{"formula": "InGa2N3", "sg": "Cmc21", "xc": "HSE06@PBE", "calculated E_g [eV]": 2.2}
{"formula": "hexagonal graphite (C)", "case": "atomically thin sheet, 4-layer-thick film", "xc": "r2SCAN+rVV10", "remark": "doubtful", "workfunction [eV]": 4.4, "expt.": "C (graphene, P63/mmc): work function = 4.31 eV (monolayer, film, 300 K, scanning Kelvin probe microscopy with gold-calibrated tip)"}
{"formula": "Al3GaO6", "sg": "Cm", "case": "neutral Al vacancy (site 1 of 3), 30-atom cell", "xc": "PBE", "average outward displacement of the defect's nearest neighbors [angstrom]": 0.241, "max. displacement of host atoms [angstrom]": 0.397}
{"formula": "MgSc", "sg": "P4/mmm", "xc": "PET-MAD-S 1.6 (machine-learned potential)", "remark": "doubtful: the cell and its end members may not have kept one structure", "mixing enthalpy (reference states: Sc and Mg, both in space group P63/mmc) [meV per atom]": -52.16}
{"formula": "C54 TiSi2 (001)", "sg": "Fddd", "case": "slab thickness = 4.3 Å", "xc": "LDA", "density of states N(E) averaged over approximately E_F ± 0.2 eV [states/eV per atom]": 0.806}
{"formula": "ordered W0.5Mo0.5S0.5Se1.5", "sg": "Cm", "xc": "GLLB-SC", "remark": "doubtful", "average electron effective mass [m₀]": 0.60}
{"formula": "TiNiSi4 (11-20)", "sg": "R-3m", "case": "slab thickness = 3.6 Å", "xc": "PBEsol", "workfunction [eV]": 4.3}
{"formula": "MnNiP (010)", "sg": "Pnma", "case": "slab thickness = 5.2 Å", "xc": "PBE", "magnetic moment per atom [μB per atom]": 0.9}
{"formula": "W2MoSi6 (001)", "sg": "Fmmm", "case": "slab thickness = 20.4 Å", "xc": "SevenNet-0 (machine-learned potential)", "surface energy per unit area [J/m2]": 1.3}
{"formula": "Ag3HgLi12", "sg": "Pm-3m", "xc": "SevenNet-l3i5 (machine-learned potential)", "formation energy from the elements [eV atom⁻¹]": -0.2}
{"formula": "antifluorite Na2S", "xc": "PBEsol", "calculated widest gap in the density of states around E_F [eV]": 2.350, "calculated energy of the lowest unoccupied state relative to the highest occupied state [eV]": 2.350}
{"formula": "Hf2TiS6", "sg": "C2/m", "case": "atomically thin sheet, layer number N = 1", "xc": "r2SCAN+D3(BJ)", "cleavage energy [J/m2]": 0.4}